Simulation summary

crystal & symmetry & system & theory & remark & computed smallest direct gap [eV] & observed \\
\hline
2H-AgGaO2 & P63/mmc & - & r²SCAN0 & - & 4.622 & AgGaO2 (Pna21): band gap 2.2 eV (powder) \\
beta-lithium antimonide & - & - & GW (G0W0 from PBE) & - & 3.366 & Li3Sb (Fm-3m): smallest direct gap 3.1 eV (film, optical) \\
CuAu-ordered GaAlAs$_{2}$ & - & (110) plane strained biaxially by +2.4%, remaining dimensions unchanged & rev-vdW-DF2 & - & 0.475 & - \\
wurtzite zinc oxide & P6$_{3}$mc & (0001) plane strained biaxially by -0.5% & DFT-PBE & - & 0.793 & unstrained ZnO (P63mc): band gap 3.2 eV (300 K) \\
RbO$_{3}$I & R3m & - & revPBE+D3(BJ) & - & 2.036 & band gap 4.0 eV (powder) \\
YAlN$_{2}$ & P3m1 & (0001) plane strained biaxially by +1% & GW (G0W0 from PBEsol) & - & 3.224 & - \\
cubic BAs & F-43m & +1.6% biaxial strain in the (111) plane, other dimensions held & GW (G0W0 from PBE) & - & 3.908 & unstrained BAs (zinc blende, F-43m): smallest direct gap 4.12 eV (300 K, spectroscopic ellipsometry) \\
Ge$_{2}$Si & I4$_{1}$/amd & (001) plane strained biaxially by +3% & WC & doubtful: the gap is so narrow that the bands may be crossed or inverted & 0.309 & - \\